DFT results

With DSH, we obtain for PbSi4O9 (C2) a calculated electronic band gap of 6.47 eV. With HSEsol+SOC, we obtain for BaGa$_2$In$_2$ (I4/mmm) (at a pressure of 2 GPa) a density of states within about 0.2 eV of the Fermi energy of 0.186 states/eV per atom. With r²SCAN, we obtain for B1 sodium fluoride (+1.5% equibiaxial strain in (111)) a mean atomic volume of 12.2 Å³ per atom. Experimentally, unstrained NaF (Fm-3m) has a volume of 12.49 Å³/atom (341 K, diffraction). Calculations on CdHfNa$_2$Se$_2$Te$_2$ (Fmm2) with HSE06 yield a calculated electronic band gap of 1.62 eV. Calculations on BaMgPd2Zn2 (P-3m1) (-0.5% biaxial strain in the (11-20) plane) with PBEsol yield a density of states within about 0.2 eV of the Fermi energy of 0.420 states/eV per atom, an E$_{strained}$ − E$_{unstrained}$ of 0.255 meV/atom and an average in-plane stress (σ$_{xx}$ + σ$_{yy}$)/2 (tensile > 0) of -0.451 GPa. With r²SCAN, we obtain for Mg$_4$O$_5$Zn (R$\bar{3}$m) (at a pressure of 3 GPa) a relative volume change of -1.639 %. With PBEsol, we obtain for InAg3 (Pmmm) a mean atomic volume of 17.9 Å³ per atom. Experimentally, InAg3 (Pm-3m) has a volume of 17.79 Å³/atom (diffraction). With OFR2, we obtain for Ga2AlN2As (P3m1) (on the lattice of Ga2AlN2P) a density of states within about 0.2 eV of the Fermi energy of 0.151 states/eV per atom. Calculations on AlC$_2$Ta (P4/mmm) (cell parameters taken from HfAlC$_2$) with SevenNet-0 (machine-learned potential) yield a lowest zone-center optical phonon frequency (negative if imaginary) of 132.3 cm⁻¹. With PBEsol, we obtain for In$_3$LaSc$_2$ (P4/mmm) (remark: without LO-TO splitting) a maximum zone-center phonon frequency (no LO-TO splitting) of 197 cm⁻¹. With HSE06, we obtain for GaMnRh$_2$ (Fm$\bar{3}$m) (-1.5% [001] uniaxial strain) a density of states within about 0.2 eV of the Fermi energy of 0.267 states/eV per atom, a spin polarisation in the vicinity of the Fermi level of 5.32 %, a maximum local spin moment of 4.212 μB, an E$_{strained}$ − E$_{unstrained}$ of 1.952 meV/atom and a uniaxial stress (tension positive) of -3.118 GPa. Calculations on AuCuSc (Cmcm) with LDA (VWN) yield a calculated electronic band gap of 0.00 eV. Calculations on InSb$_2$Zn$_2$ (P$\bar{3}$m1) with OFR2 yield a density of states within about 0.2 eV of the Fermi energy of 0.318 states/eV per atom. Calculations on Al$_4$As$_2$PSb (R3m) (at a pressure of 6 GPa) with HSE06 yield a calculated electronic band gap of 0.77 eV. With rev-vdW-DF2, we obtain for Pt$_3$SSe$_2$Te$_3$ (P3m1) a lowest zone-center optical phonon frequency (negative if imaginary) of 20.77 cm⁻¹. Calculations on Ba$_3$La$_2$O$_9$Y$_2$ (R3) with MGGAC yield a directionally averaged hole effective mass (harmonic mean) of 1.426 m_0. Calculations on LiCa2AlO4 (I-42m) with TASK yield a calculated electronic band gap of 5.76 eV. Calculations on Ir$_2$RhW (Cmcm) with BEEF-vdW yield a formation energy per atom of -0.32 eV atom⁻¹. With PBEsol, we obtain for AlGaPbTe$_4$ (P4/nbm) a formation energy per atom of -0.35 eV atom⁻¹. With PET-OMAD-S (machine-learned potential), we obtain for Ba2SrIn (P4mm) a VRH shear modulus G of 8.54 GPa, an E$_{Hill}$ of 20.87 GPa, a c$_{11}$ of 25.09 GPa, a c$_{12}$ of 6.34 GPa, a c$_{13}$ of 9.47 GPa and a c$_{33}$ of 14.46 GPa. With AFQMC, we obtain for zincblende zinc sulfide a mean atomic volume of 19.6 Å³ per atom. As measured, it has a volume of 20.51 Å³/atom (diffraction). Calculations on CoPdSi (F-43m) with PBEsol yield a mean atomic volume of 13.4 Å³ per atom. With vdW-DF3-opt1, we obtain for Rh$_3$Sn (Pm$\bar{3}$m) a calculated electronic band gap of 0.00 eV. With rSCAN, we obtain for Na2CdF6 (Fm-3m) (remark: doubtful: it includes the strain energy of another functional's geometry) a formation energy per atom of -1.90 eV atom⁻¹.